- YNbO4 (yttrium niobate) [P-4m2]: MGGAC reciprocal of the direction-averaged inverse hole effective mass 1.412 m_0
- reidite (zirconium silicate) [I41/a], at 4 GPa: DFT-r2SCAN atomic volume 9.7 Å³/atom [lab value: ZrSiO4 (I41/a) at ambient pressure: volume 9.81 Å³/atom (diffraction)]
- MgHgZn2TeSe3 [Cm], Cm order with 50% unlike pairs: DFT-HSE06 E − E(Cm order, 67% unlike pairs) -4.933 meV per atom
- SnGeO3 [R-3], +2% uniaxial strain along [11-20]: DFT-HSE06 calculated direct gap Eg,dir 3.891 eV
- Zn2CaCs2Te4 [C2/m]: DFT-r2SCAN atomic volume 36.4 Å³/atom
- Pt8Ti [I4/mmm]: DFT-r2SCAN a-axis length 8.359 Å, lattice constant c 3.915 Å, mass per unit volume 19.53 g/cc, mean nearest-neighbour (NN) spacing 2.730 Å, shortest bond length from Pt to its first coordination sphere 2.707 Å, longest Pt bond length in the first coordination shell 2.858 Å [lab value: a = 8.312, c = 3.897 Å (diffraction)]
- SnMg2SiAs4 [I-4], +2% biaxial strain in the (100) plane, other dimensions held: DFT-PBEsol conduction-band effective mass 0.08 m_0
- TaHfS2Se2 [C2/m], -2.25% biaxial strain in the (100) plane: DFT (LDA) electronic density of states near the Fermi level (within about 0.2 eV) 0.343 states/eV per atom
- InGa5P2As4 [Pm], +2.4% biaxial strain in the (001) plane, other dimensions held: GFN1-xTB (tight binding) strain-induced change in total energy 11.85 meV per atom, average in-plane normal stress (+ tensile, − compressive) 3.171 GPa
- BiSb3P4Te4 [P1]: r²SCAN+D3(BJ) (remark: doubtful) ⟨ε∞⟩ 13.26, static refractive index n(0) averaged over directions 3.642
- MoW5N6 [P3m1], +2% biaxial strain in the (0001) plane: DFT-HSE06 electronic density of states near the Fermi level (within about 0.4 eV) 0.576 states/eV per atom
- Sr3NiO [Pm-3m]: DFT-PBEsol electronic density of states near the Fermi level (within about 0.2 eV) 0.545 states/eV per atom, G_VRH 25.36 GPa, isotropic Young's modulus in the Voigt–Reuss–Hill (VRH) scheme 64.17 GPa, elastic stiffness c11 83.19 GPa, elastic stiffness c12 26.65 GPa, elastic stiffness c44 23.59 GPa
- α-diplatinum silicide, +2% uniaxial strain along [110], other dimensions held: DFT-HSE06 electronic density of states near the Fermi level (within about 0.2 eV) 0.216 states/eV per atom, average band velocity magnitude at EF 12.08 10⁵ m/s, strain-induced change in total energy 8.417 meV per atom, uniaxial stress (tension positive) 8.539 GPa
- Lu8O8H7F [R3m]: DFT-HSE06 calculated band gap 4.32 eV
- Ti2Se3Te [R3m]: rVV10 formation energy from the elements -0.86 eV per atom
- SnC2N2Se2 [P-1], at 3 GPa: evGW0@r²SCAN calculated band gap 3.36 eV
- Mn4CaBaAs4 [Pm], +1% biaxial strain in the (001) plane: DFT-HSE06 calculated band gap 0.00 eV
- Cd2Zn5Te7 [R3m], +1% biaxial strain in the (0001) plane, other dimensions held: DFT-r2SCAN mean nearest-neighbour (NN) spacing 2.682 Å, shortest bond length from Te to its first coordination sphere 2.652 Å, longest Te bond length in the first coordination shell 2.835 Å
- Pb2ZrTiO6 (PZT 50/50) [Fm-3m]: r²SCAN+rVV10 reciprocal of the direction-averaged inverse hole effective mass 0.466 m_0
- Pd6Fe5Ge [Immm]: DFT-r2SCAN atomic volume 13.9 Å³/atom
- VNbLi2Te4 [P-6m2]: PBEsol+SOC (remark: doubtful: the gap is so narrow that the bands may be inverted) reciprocal of the direction-averaged inverse hole effective mass 1.232 m_0
- InSiTe3, freestanding sheet: DFT-PBEsol conduction-band effective mass 0.30 m_0
- TaCd2N3 [C2/m], +2.4% uniaxial strain along [100]: DFT-r2SCAN (remark: doubtful) reciprocal of the direction-averaged inverse hole effective mass 0.694 m_0
- NiCo8Ag2 [C2/m]: DFT-HSE06 electronic density of states near the Fermi level (within about 0.4 eV) 0.324 states/eV per atom, spin polarisation near the Fermi level -36.38 %, largest local magnetic moment (spin contribution) 2.146 μB
- Li2CN2 (lithium cyanamide) [I4/mmm], -0.5% biaxial strain in the (001) plane: DFT (LDA) atomic volume 10.9 Å³/atom [lab value: unstrained Li2CN2 (I4/mmm): volume 11.78 Å³/atom (diffraction)]
- AgNi2IrO6 [R3]: LDA+U electronic density of states near the Fermi level (within about 0.2 eV) 0.542 states/eV per atom, spin polarisation near the Fermi level 4.91 %, largest local magnetic moment (spin contribution) 1.674 μB
- calcium ferrite-type CaAl2O4 [Pnma], +3% biaxial strain in the (001) plane: DFT-r2SCAN atomic volume 9.8 Å³/atom [lab value: unstrained CaAl2O4 (P21/c): volume 12.73 Å³/atom (diffraction)]
- Pb4La5 [C2/m]: DFT-HSE06 (remark: doubtful: it includes the strain energy of another functional's geometry) formation energy from the elements -0.76 eV per atom [lab value: Pb4La5 (Pnma): formation enthalpy -621.4 kJ/mol (direct isoperibol calorimetry)]
- K4F3Br [Pmmm]: DFT-r2SCAN atomic volume 23.7 Å³/atom
- ZrFe2Ge [Fm-3m]: M06-SX calculated direct gap Eg,dir 2.506 eV, reciprocal of the direction-averaged inverse hole effective mass 0.339 m_0
- TiCr2AlC2 [P63/mmc]: PET-OMat-S (machine-learned potential) elastic stiffness c44 131.6 GPa, Voigt-Reuss-Hill Poisson ratio ν_VRH 0.197, aggregate compressional wave velocity VP 7.849 km s⁻¹, polycrystalline shear wave velocity 4.823 km s⁻¹, Debye temperature (elastic) 713.3 K
- Sc3Te2S2 [C2/m]: MACE-MPA-0 (machine-learned potential) lowest optical phonon frequency at Γ (imaginary shown as negative) 59.34 1/cm